{"compound": "rhombohedral AgNi2IO6", "space_group": "R3", "method": "r2SCAN", "remark": "not the ground state", "shear modulus (VRH average) [GPa]": 42.12, "Young's modulus E in the Hill approximation [GPa]": 115.0, "elastic constant C11 [GPa]": 233.3, "elastic constant C12 [GPa]": 127.5, "elastic constant C13 [GPa]": 93.75, "elastic constant C33 [GPa]": 194.0}
{"compound": "hexagonal IrCo5", "space_group": "P-62m", "method": "MACE-MPA-0 (machine-learned potential)", "shear modulus (VRH average) [GPa]": 102.9, "Young's modulus E in the Hill approximation [GPa]": 265.7, "elastic constant C11 [GPa]": 367.4, "elastic constant C12 [GPa]": 156.1, "elastic constant C13 [GPa]": 115.8, "elastic constant C33 [GPa]": 400.6}
{"compound": "Sn3Ge2Si3", "space_group": "P3m1", "method": "MACE-MPA-0 (machine-learned potential)", "shear modulus (VRH average) [GPa]": 25.22, "Young's modulus E in the Hill approximation [GPa]": 66.09, "elastic constant C11 [GPa]": 82.00, "elastic constant C12 [GPa]": 38.29, "elastic constant C13 [GPa]": 42.26, "elastic constant C33 [GPa]": 123.8}
{"compound": "ScRhIn5", "space_group": "P4/mmm", "method": "PET-MAD-S 1.6 (machine-learned potential)", "shear modulus (VRH average) [GPa]": 28.35, "Young's modulus E in the Hill approximation [GPa]": 75.10, "elastic constant C11 [GPa]": 115.4, "elastic constant C12 [GPa]": 38.52, "elastic constant C13 [GPa]": 55.05, "elastic constant C33 [GPa]": 114.4}
{"compound": "Mg3CoO6", "space_group": "R-3", "method": "PET-OMat-S (machine-learned potential)", "shear modulus (VRH average) [GPa]": 36.16, "Young's modulus E in the Hill approximation [GPa]": 98.29, "elastic constant C11 [GPa]": 161.3, "elastic constant C12 [GPa]": 96.38, "elastic constant C13 [GPa]": 86.84, "elastic constant C33 [GPa]": 182.3}
{"compound": "rhombohedral SrBiFeZrO6", "space_group": "R3", "method": "PBEsol", "remark": "not the ground state", "shear modulus (VRH average) [GPa]": 56.54, "Young's modulus E in the Hill approximation [GPa]": 148.1, "elastic constant C11 [GPa]": 239.8, "elastic constant C12 [GPa]": 127.3, "elastic constant C13 [GPa]": 72.24, "elastic constant C33 [GPa]": 174.5}
{"compound": "tetragonal MgAg2MoSe4", "space_group": "I-4", "method": "PET-OMat-S (machine-learned potential)", "remark": "not the ground state", "shear modulus (VRH average) [GPa]": 13.54, "Young's modulus E in the Hill approximation [GPa]": 37.19, "elastic constant C11 [GPa]": 60.96, "elastic constant C12 [GPa]": 42.41, "elastic constant C13 [GPa]": 43.74, "elastic constant C33 [GPa]": 59.81}
{"compound": "monoclinic Cu2MnGeS2Te2", "space_group": "C2", "method": "SevenNet-l3i5 (machine-learned potential)", "shear modulus (VRH average) [GPa]": 17.56, "Young's modulus E in the Hill approximation [GPa]": 48.26, "VRH Poisson's ratio": 0.374, "polycrystalline longitudinal elastic wave velocity vl [km s⁻¹]": 4.144, "transverse wave speed cT in a polycrystalline solid [km s⁻¹]": 1.858, "Debye temperature derived from elastic moduli [K]": 218.1}
{"compound": "GaAl4SbAs4", "space_group": "Imm2", "method": "PET-OMAD-S (machine-learned potential)", "shear modulus (VRH average) [GPa]": 34.70, "Young's modulus E in the Hill approximation [GPa]": 87.87, "VRH Poisson's ratio": 0.266, "empirical-model Hv [GPa]": 5.240, "polycrystalline longitudinal elastic wave velocity vl [km s⁻¹]": 5.120, "transverse wave speed cT in a polycrystalline solid [km s⁻¹]": 2.890}
{"compound": "1T-TiS2", "method": "vdW-DF2", "shear modulus (VRH average) [GPa]": 21.89, "Young's modulus E in the Hill approximation [GPa]": 54.59, "elastic constant C11 [GPa]": 128.2, "elastic constant C12 [GPa]": 27.86, "elastic constant C13 [GPa]": 10.07}
{"compound": "CuAu-type CuGaS2", "method": "PET-OMat-S (machine-learned potential)", "shear modulus (VRH average) [GPa]": 35.67, "Young's modulus E in the Hill approximation [GPa]": 92.61, "elastic constant C11 [GPa]": 134.5, "elastic constant C12 [GPa]": 34.44, "elastic constant C13 [GPa]": 60.93, "elastic constant C33 [GPa]": 107.4}
{"compound": "Rh4NiAgAl6", "space_group": "C2/m", "method": "MACE-MPA-0 (machine-learned potential)", "shear modulus (VRH average) [GPa]": 69.47, "Young's modulus E in the Hill approximation [GPa]": 183.7, "VRH Poisson's ratio": 0.322, "polycrystalline longitudinal elastic wave velocity vl [km s⁻¹]": 5.957, "transverse wave speed cT in a polycrystalline solid [km s⁻¹]": 3.052, "Debye temperature derived from elastic moduli [K]": 425.0}
{"compound": "cubic Mg2C", "space_group": "Fm-3m", "method": "r2SCAN", "shear modulus (VRH average) [GPa]": 90.62, "Young's modulus E in the Hill approximation [GPa]": 208.9, "elastic constant C11 [GPa]": 304.4, "elastic constant C12 [GPa]": -1.92, "elastic constant C44 [GPa]": 62.87}
{"compound": "trigonal ZrNbCAs", "space_group": "P-3m1", "system": "P-3m1 order with 15% unlike pairs", "method": "PET-MAD-S 1.6 (machine-learned potential)", "shear modulus (VRH average) [GPa]": 112.0, "Young's modulus E in the Hill approximation [GPa]": 275.1, "elastic constant C11 [GPa]": 283.0, "elastic constant C12 [GPa]": 89.86, "elastic constant C13 [GPa]": 116.1, "elastic constant C33 [GPa]": 312.7}
{"compound": "BSe", "space_group": "R3m", "method": "LDA", "shear modulus (VRH average) [GPa]": 38.63, "Young's modulus E in the Hill approximation [GPa]": 92.73, "elastic constant C11 [GPa]": 257.1, "elastic constant C12 [GPa]": 41.73, "elastic constant C13 [GPa]": 8.07}
{"compound": "hexagonal TiC", "space_group": "P-6m2", "method": "GFN1-xTB (tight binding)", "remark": "doubtful: the cell is unstable against strain in DFT", "shear modulus (VRH average) [GPa]": 76.59, "Young's modulus E in the Hill approximation [GPa]": 205.2, "VRH Poisson's ratio": 0.339, "measured": "TiC (Fm-3m): Young's modulus = 450 GPa (refractory fibre), Poisson's ratio = 0.19 (ceramic, 298 K, hot-pressed, pulse echo overlap); TiC (cubic, Fm-3m): shear modulus = 182 GPa (293 K, polycrystal average from single-crystal data)"}
{"compound": "tetragonal IrPtNi3Al5", "space_group": "P4mm", "method": "SevenNet-l3i5 (machine-learned potential)", "shear modulus (VRH average) [GPa]": 35.67, "Young's modulus E in the Hill approximation [GPa]": 99.98, "elastic constant C11 [GPa]": 194.7, "elastic constant C12 [GPa]": 149.7, "elastic constant C13 [GPa]": 160.2, "elastic constant C33 [GPa]": 192.7}
{"compound": "tetragonal K4Cd4As2BiSb", "space_group": "I4mm", "method": "PBEsol", "shear modulus (VRH average) [GPa]": 14.12, "Young's modulus E in the Hill approximation [GPa]": 35.74, "elastic constant C11 [GPa]": 50.18, "elastic constant C12 [GPa]": 18.25, "elastic constant C13 [GPa]": 14.91, "elastic constant C33 [GPa]": 36.14}
{"compound": "rhombohedral Cu2InGaO4", "space_group": "R-3m", "method": "PBEsol", "shear modulus (VRH average) [GPa]": 44.08, "Young's modulus E in the Hill approximation [GPa]": 120.2, "elastic constant C11 [GPa]": 188.2, "elastic constant C12 [GPa]": 86.73, "elastic constant C13 [GPa]": 111.9}
{"compound": "monoclinic VOI", "space_group": "P2/c", "method": "rVV10", "shear modulus (VRH average) [GPa]": 26.91, "Young's modulus E in the Hill approximation [GPa]": 67.40, "highest Γ-point phonon frequency of the simulation cell [cm-1]": 532.8, "maximum local spin moment [μ_B]": 1.395, "VRH Poisson's ratio": 0.253}
{"compound": "hexagonal Zr4HfSiN2", "space_group": "P-6m2", "method": "SevenNet-0 (machine-learned potential)", "shear modulus (VRH average) [GPa]": 33.63, "Young's modulus E in the Hill approximation [GPa]": 92.77, "elastic constant C11 [GPa]": 180.2, "elastic constant C12 [GPa]": 107.4, "elastic constant C13 [GPa]": 105.3, "elastic constant C33 [GPa]": 157.3}
{"compound": "ε-FeSi", "space_group": "P213", "method": "PBEsol", "shear modulus (VRH average) [GPa]": 150.3, "Young's modulus E in the Hill approximation [GPa]": 372.8, "elastic constant C11 [GPa]": 416.5, "elastic constant C12 [GPa]": 150.4, "elastic constant C44 [GPa]": 163.0, "VRH Poisson's ratio": 0.240, "measured": "shear modulus = 116.5 GPa (ultrasonic interferometry with synchrotron X-rays), Young's modulus = 310 GPa, C11 = 346.3 GPa (single crystal, 6.5 K, ultrasonic pulse-echo), C12 = 113 GPa (single crystal, 300 K), C44 = 139.2 GPa (single crystal, 6.5 K, ultrasonic pulse-echo)"}
{"compound": "tetragonal Hf2Co2Pt", "space_group": "P4/mbm", "method": "PET-OMat-S (machine-learned potential)", "shear modulus (VRH average) [GPa]": 49.82, "Young's modulus E in the Hill approximation [GPa]": 136.7, "elastic constant C11 [GPa]": 242.4, "elastic constant C12 [GPa]": 156.0, "elastic constant C13 [GPa]": 154.2, "elastic constant C33 [GPa]": 197.5}
{"compound": "rhombohedral Mg2Cd5Te7", "space_group": "R3m", "method": "PET-MAD-S 1.6 (machine-learned potential)", "shear modulus (VRH average) [GPa]": 10.44, "Young's modulus E in the Hill approximation [GPa]": 28.62, "elastic constant C11 [GPa]": 54.38, "elastic constant C12 [GPa]": 30.09, "elastic constant C13 [GPa]": 25.92, "elastic constant C33 [GPa]": 59.42}